{"compound": "wurtzite ZnO", "space_group": "P63mc", "method": "PBE+D3(BJ)", "calculated E_gap [eV]": 0.7, "experiment": "band gap 3.37 eV (300 K)"}
{"compound": "2H-WSSe", "space_group": "P6₃mc, no. 186", "system": "under biaxial strain of -1% in the (0001) plane", "method": "HSE06@PBE", "calculated E_gap [eV]": 1.2, "experiment": "WSSe (P3m1): optical gap 1.84 eV (film, 1 layer, photoluminescence band centre)"}